Simulation summary

ZrHf2S4Se2 (space group P3m1)
functional: r2SCAN+D3(BJ)
theoretical E_g^dir: 1.561 eV

BiTiSe2 (space group P-6m2)
functional: TM
E_form: -0.83 eV/atom

Sn2Ag (space group Fm-3m), (111) biaxial strain, ε = +0.8%
functional: PET-OMAD-S (machine-learned potential)
wavenumber of the lowest-lying optical phonon at the Brillouin zone centre (negative if imaginary): 93.60 cm^-1

WGa2Ba3O9 (space group P-3m1)
functional: DFT-PBEsol
theoretical E_g^dir: 2.595 eV

AgK2Cs3Sb2 (space group R-3m)
functional: PET-MAD-S 1.6+D3(BJ) (machine-learned potential)
volume: 40.1 Å³ per atom

CdCu2SiS2Te2 (space group C2), uniaxially strained by +1% along [001]
functional: DFT-PBEsol
wavenumber of the lowest-lying optical phonon at the Brillouin zone centre (negative if imaginary): 49.49 cm^-1

SiGe (space group P-3m1), (0001) biaxial strain, ε = -0.75%
functional: DFT-HSE06
theoretical E_g^dir: 0.911 eV
elastic strain energy: 1.885 meV/atom
mean in-plane stress (negative in compression): -1.695 GPa

AlIrOsHf (space group F-43m)
functional: MGGAC
remark: doubtful
electron effective mass m*: 0.46 m_e

CrB3 (space group R-3m), constrained to the WB3 lattice
functional: DFT-HSE06
theoretical E_g: 0.00 eV

Hg2Mg4Se2TeS3 (space group C2)
functional: DFT-PBEsol
Voigt–Reuss–Hill shear modulus: 14.76 GPa
Young's modulus (Voigt–Reuss–Hill average): 40.34 GPa
ν_VRH: 0.366
aggregate compressional wave velocity V_P: 3.877 km s⁻¹
isotropic aggregate V_S: 1.781 km s⁻¹

Zr3CoAu5Al3 (space group Imm2)
functional: DFT-r2SCAN
E_form: -0.56 eV/atom

GaZn2Au (space group P4/mmm)
functional: DFT-HSE06
bulk modulus: 88 GPa

In2Al3As3P2 (space group R3m), -1% biaxial strain in the (0001) plane
functional: DFT-PBEsol
low-frequency dielectric constant: 12.4

calcium stannate (space group Imma)
functional: SevenNet-0 (machine-learned potential)
volume: 13.0 Å³ per atom
expt.: CaSnO3 (Pm-3m): volume 10.97 Å³/atom (diffraction)

barium zirconate (space group I4/mcm), (001) biaxial strain, ε = -3%
functional: DFT-PBEsol
volume: 14.0 Å³ per atom
expt.: unstrained BaZrO3 (Pm-3m): volume 14.73 Å³/atom (diffraction)

AlCuScLi (space group F-43m)
functional: rev-vdW-DF2
ν_VRH: 0.192
aggregate compressional wave velocity V_P: 6.449 km s⁻¹
isotropic aggregate V_S: 3.983 km s⁻¹
θ_D from elastic constants: 528.5 K

SnZr2 (space group I4/mmm)
functional: rSCAN
electronic DOS in a window of about ±0.2 eV centered on the Fermi energy: 0.543 states/eV per atom
average v_F: 2.938 10⁵ m/s

La2CuZnN (space group P4/mmm)
functional: v2-sregTM
electronic DOS in a window of about ±0.4 eV centered on the Fermi energy: 0.635 states/eV per atom

Al2ZnSe3S (space group Cm)
functional: LDA+U
alloy formation enthalpy from the P-42m parent compounds ZnAl2Se4 and ZnAl2S4: 5.582 meV/atom

BiAu3Se4 (space group C2/m)
functional: AM05
E_form: -0.08 eV/atom

Pd2NbCd (space group P4/mmm)
functional: r2SCAN+rVV10
E_form: -0.39 eV/atom

hexagonal InSc3
functional: DFT-HSE06
volume: 23.5 Å³ per atom
expt.: volume 23.13 Å³/atom (diffraction)

WHf (space group P4/nmm)
functional: optB88-vdW
volume: 18.9 Å³ per atom

Pd2NaH (space group Fd-3m)
functional: DFT-PBEsol
aggregate compressional wave velocity V_P: 3.959 km s⁻¹
isotropic aggregate V_S: 1.552 km s⁻¹
θ_D from elastic constants: 209.6 K

LiAuAs2 (space group C2/m), on the lattice of LiAuP2
functional: DFT-HSE06
theoretical E_g^dir: 1.070 eV

TiTaMo4 (space group Cmmm)
functional: EAM (force field)
volume: 16.2 Å³ per atom

CaBiS2Br (space group C2/m), +1% biaxial strain in the (010) plane
functional: DFT-PBEsol
remark: without LO-TO splitting
top zone-centre optical mode: 291 cm^-1

Ge5Si3 (space group Cm), -2% biaxial strain in the (010) plane
functional: GFN1-xTB (tight binding)
volume: 22.9 Å³ per atom

SnAuZr6 (space group Pm-3)
functional: N12
volume: 21.0 Å³ per atom

Ti2N2O (space group Fmmm)
functional: DFT-HSE06
theoretical E_g: 1.75 eV

TiWTaC3 (space group R3)
functional: DFT-PBEsol
E_form: -0.19 eV/atom

Co6NbTa (space group Fm-3m), (110) biaxial strain, ε = +2%
functional: r2SCAN+rVV10
theoretical E_g: 0.00 eV